Computed values

We ran PBEsol on LaMoSbO6 (space group No. 149) (remark: without LO-TO splitting) and found that its maximum zone-center phonon frequency (no LO-TO splitting) is 708 cm-1.
We ran HSE06 on H8NC3Cl (space group No. 14) (+2.4% uniaxial deformation along [010]) and found that its calculated bandgap is 6.9 eV.
We ran HISS+SOC on CSe2 (space group No. 136) (relaxed from P41212) and found that its calculated bandgap is 2.7 eV.
We ran PBEsol on Hf3Zr3GaBi2 (space group P-62m) (+4.5% biaxial strain in the (11-20) plane) and found that its calculated bandgap is 0.0 eV.
We ran r2SCAN on Ca4Zr3O10 (calcium zirconium oxide) (space group No. 139) and found that its volume is 14 Å^3/atom.
When the Mn-Co-Pt compound MnCo2Pt9 (space group No. 123) is calculated with PBEsol, the volumetric mass density is 18.76 g/cm^3, the mean nearest-neighbour (NN) spacing is 2.706 Å, the lattice parameter a is 3.842 Å, the c is 11.56 Å and the mean bond length between the Pt site and its 12 nearest neighbours is 2.720 Å.
When MgSn2Cl6 (magnesium tin chloride) (space group No. 12) is calculated with rev-vdW-DF2, the calculated bandgap is 2.9 eV.
We ran PBEsol on α-SnS (space group No. 62) (under biaxial strain of +0.8% in the (001) plane) (remark: doubtful: it relaxed to a cell whose proportions differ from the given one's by over 8%) and found that its volume is 24 Å^3/atom. As measured, unstrained SnS (Pnma) has a volume of 24.31 Å³/atom (diffraction).
We ran r2SCAN on the Pd-Au-Bi compound Pd5AuBi4 (space group No. 71) and found that its volume is 21 Å^3/atom.
We ran r2SCAN on GeSiC (space group No. 109) and found that its N(E) within ~0.2 eV of E_F is 0.094 states/eV per atom.
We ran r2SCAN on ZrW2AlC2 (space group P63/mmc) and found that its volume is 13 Å^3/atom.
When SrBi2S4 (strontium bismuth sulfide) (space group No. 63) is calculated with LDA (remark: doubtful), the harmonic mean of the directional hole effective masses is 0.320 mₑ.
We ran r2SCAN+rVV10 on Zr3N (space group P6322) (remark: doubtful: the average over energy may be far from the value at the Fermi level itself, and can even change the other way) and found that its N(E) within ~0.2 eV of E_F is 0.532 states/eV per atom.
We ran vdW-DF-cx on SrTl2Se2O8 (space group R-3m) and found that its calculated bandgap is 3.9 eV.
When cubic BaRuO3 is calculated with r2SCAN, the N(E) within ~0.2 eV of E_F is 0.257 states/eV per atom, the electron spin polarization in an energy window around E_F is -53.11 % and the maximum site-projected spin moment is 1.595 μ_B.
When Ni5Ge (nickel germanide) (space group No. 67) (antiferromagnetic order between adjacent (110) planes) is calculated with PBEsol, the volume is 11 Å^3/atom.